First-principles data

CoFePt2 in I-4m2 | AM05 (remark: not the ground state) | net magnetic moment μ 0.47 μB/atom
CdSiF6 in R-3 | PBEsol | calculated VBM–CBM gap 4.94 eV
Sc4FeRu3 in Im-3m | MACE-MPA-0 (machine-learned potential) | Voigt–Reuss–Hill shear modulus 53.83 GPa | isotropic Young's modulus in the Voigt–Reuss–Hill (VRH) scheme 142.3 GPa | largest normal-mode wavenumber at the simulation cell's Brillouin-zone center 217.8 cm-1 | excess enthalpy over a mechanical mixture of Pm-3m ScFe and Pm-3m ScRu -15.01 meV per atom | isotropic Poisson ratio (VRH) 0.322 | longitudinal acoustic velocity (polycrystalline average) 5.485 km s⁻¹
Fe3PbGe2 in P-6m2 | BEEF-vdW | calculated VBM–CBM gap 0.00 eV
V2SiSb3 in P-4m2 | PBEsol | enthalpy of formation -0.08 eV/atom
Ba4PBiO in I4mm, shear strain of +2.25% between the [100] and [001] directions | HSE06 | calculated smallest valence-to-conduction band gap at the same k-point 1.120 eV | ΔE vs. the undeformed cell 0.930 meV per atom | σ_shear 0.378 GPa
cristobalite-type PNO in I2_12_12_1 | PBEsol | static relative permittivity 6.2
Zn2GaAl2 in P-3m1 | PBEsol | enthalpy of formation 0.14 eV/atom
Sc4Cu3Ag in Im-3m | LDA | volume 16.6 Å3/atom
W3Fe5 in P4/mmm | optB88-vdW | enthalpy of formation 0.07 eV/atom
Sc2MnRu2Sn in P-3m1 | HSE06 | electronic DOS in a window of about ±0.2 eV centered on the Fermi energy 0.165 states/eV per atom | spin polarization around the Fermi energy 13.55 % | Voigt–Reuss–Hill shear modulus 84.99 GPa | isotropic Young's modulus in the Voigt–Reuss–Hill (VRH) scheme 210.6 GPa | elastic stiffness c11 255.5 GPa | elastic stiffness c12 86.60 GPa
ordered TlOCl0.5I0.5 in Pmm2 | r²SCAN+D3(BJ) | volume 23.6 Å3/atom
hexagonal YSi2 | MS2 | calculated VBM–CBM gap 0.00 eV [experiment: YSi2 (phase not stated): band gap 0 eV (metallic, no gap)]
ordered Hf0.5Zr0.5STe in P3m1 | PET-MAD-S 1.6 (machine-learned potential) (remark: doubtful: it includes the strain energy of another functional's geometry) | enthalpy of formation -1.43 eV/atom
Pt2LiB in P-3m1 | vdW-DF-cx | electronic DOS in a window of about ±0.2 eV centered on the Fermi energy 0.277 states/eV per atom | avg. Fermi velocity v_F 5.651 10⁵ m/s
W2MoPd in P4/mmm | HSE06 | Debye temperature Θ_D from the average sound velocity 321.0 K
LaZrCo2Si2 in P-3m1 | RPA@r²SCAN | enthalpy of formation -0.62 eV/atom
Co2C in Pnnm, under uniaxial strain of -2.4% in the [100] direction | OFR2 | volume 8.8 Å3/atom [experiment: unstrained Co2C (Pnnm): volume 9.38 Å³/atom (diffraction)]
PbCu2O3 in Cmmm | PBEsol (remark: without LO-TO splitting) | highest Γ-point phonon frequency 582 cm-1
NbReS3Se in P3m1 | rVV10 (remark: without LO-TO splitting) | highest Γ-point phonon frequency 384 cm-1
TaV5C3 in R3 | r2SCAN | volume 11.3 Å3/atom
CaF2-type NiSi2, +1.5% (110) biaxial strain | PBEsol (remark: without LO-TO splitting) | highest Γ-point phonon frequency 334 cm-1
CaLaAuCu in Amm2 | PBEsol | lowest zone-center optical phonon frequency (negative if imaginary) 80.07 cm-1
LaPtGe2Al in I4mm | PBEsol (remark: without LO-TO splitting) | highest Γ-point phonon frequency 355 cm-1
BaHfSb2 in R-3m | HSE06 | elastic stiffness c33 92.73 GPa | elastic stiffness c44 43.72 GPa | isotropic Poisson ratio (VRH) 0.265 | longitudinal acoustic velocity (polycrystalline average) 3.583 km s⁻¹ | transverse sound velocity v_t of the polycrystalline aggregate 2.026 km s⁻¹ | Debye temperature Θ_D from the average sound velocity 211.0 K
PCl3 in P63 | rVV10 | enthalpy of formation -0.84 eV/atom
Ba3Pt3AlZn2In3 in Cm | SG4 | electronic DOS in a window of about ±0.4 eV centered on the Fermi energy 0.578 states/eV per atom
Zr2PdAl3 in R-3m | GAM | calculated VBM–CBM gap 0.00 eV
ordered In0.5Al0.5S in I4/mcm | SG4 (remark: without LO-TO splitting) | highest Γ-point phonon frequency 509 cm-1
CuBi2CrO6 in C2/m | HISS | largest single-site spin moment (m_max) 1.805 Bohr magnetons
Pt5SnSb in P4/mmm | HSE06 | lowest zone-center optical phonon frequency (negative if imaginary) 65.92 cm-1
Cu5In in C2/m | PBEsol | average nearest-neighbor distance at the 12-coordinate Cu site 2.629 angstrom